compound	symmetry	case	method	remark	cell volume per atom [Å³ per atom]	experiment
CaSrTi2O6	Pmm2, orthorhombic	+2.25% [100] uniaxial strain	rigid-ion Morse (force field)	doubtful	11.8	-
orthorhombic perovskite rubidium niobate	-	-	DFT (LDA)	-	12.9	volume = 13.63 Å³/atom (300 K, diffraction)
TaNbMo2O11	R3m	-	PBE+D3(BJ)	-	15.6	-
In2O3	P-4m2	-	DFT-r2SCAN	-	14.1	In2O3 (R-3c): volume = 12.61 Å³/atom (diffraction)